## HgSTe4Zn4 (space group R3m)
r2SCAN meta-GGA results
average volume per atom: 28 A^3/atom

## CaN2O4Ta2Zn (space group I-42m)
DFT (PBEsol) results
average volume per atom: 12 A^3/atom

## AgCuSn8 (space group C222)
DFT (PBEsol) results
average volume per atom: 24 A^3/atom

## Fe2CoB2 (space group P4/mbm)
r2SCAN meta-GGA results
remark: doubtful
average volume per atom: 9 A^3/atom

## NdTiGe (space group P4/nmm)
r2SCAN meta-GGA results
remark: doubtful
average volume per atom: 23 A^3/atom
lab value: volume 22.06 Å³/atom (diffraction)

## Ag4CuLa5 (space group P4/mmm)
DFT (PBEsol) results
average volume per atom: 26 A^3/atom

## FeCo3Ni4 (space group R3m)
PET-OMat-S (machine-learned potential) results
average volume per atom: 11 A^3/atom

## Bi2GeO5 (space group Cmc2_1)
r2SCAN meta-GGA results
average volume per atom: 15 A^3/atom
lab value: volume 14.46 Å³/atom (diffraction)

## Au6In (space group R-3)
PBEsol+SOC results
average volume per atom: 18 A^3/atom

## AgCu2Al2 (space group P4/mbm)
r2SCAN meta-GGA results
average volume per atom: 14 A^3/atom

## Au4La5Ni4Y (space group P-1)
DFT (PBEsol) results
average volume per atom: 23 A^3/atom

## Ti4Zn2Al3Ga3 (space group Cm)
DFT (PBEsol) results
average volume per atom: 15 A^3/atom